Computed values

BaMnS₄ (I4̄2d, #122) | DFT-r2SCAN | net magnetic moment μ: 0.00 μB per atom
bismuth bromide (P6₃/m, #176) | r²SCAN+D4 | volume per atom: 34.2 A^3/atom; vs measured: BiBr3 (C2/m): volume = 36.37 Å³/atom (diffraction)
TaNbS₂Br₂ (Cm, #8) | optB86b-vdW | formation energy: -1.07 eV per atom
NaBS2O8 (P-4) | G0W0 with spin-orbit coupling | calculated E_gap: 10.00 eV
Th₂MnAl₄ (Cmcm, #63) | DFT-r2SCAN | formation energy: -0.42 eV per atom
YMgCo₄ (F4̄3m, #216) | DFT-PBE | formation energy: -0.14 eV per atom
NbFe₃B₂ (P6/mmm, #191) | DFT-PBE | net magnetic moment μ: 0.15 μB per atom
double perovskite Sr₂CoNbO₆ (Fm3̄m, #225) | DFT-HSE06 | calculated lowest direct bandgap: 3.81 eV
ScInTe₃ (Fddd, #70) | DFT-r2SCAN | volume per atom: 32.4 A^3/atom
ScCrF₅ (C2/c, #15) | r²SCAN+U+rVV10 | volume per atom: 13.4 A^3/atom
KLiAl₂Se₄ (I4̄, #82) | HSEsol | formation energy: -1.18 eV per atom
LaPd₂Ga₃ (P6/mmm, #191) | DFT-r2SCAN | volume per atom: 18.4 A^3/atom; vs measured: volume = 18.29 Å³/atom (diffraction)
SrPd₂AlGe (I4mm, #107) | DFT-r2SCAN | volume per atom: 20.1 A^3/atom
Sr2AgO3 (Immm) | DFT-r2SCAN | calculated E_gap: 0.00 eV
KTb2CuSe4 (Cmcm) | DFT-PBE | volume per atom: 26.2 A^3/atom
CoCu₂Ga₆ (I4/mmm, #139) | DFT-r2SCAN | bulk modulus B: 106 GPa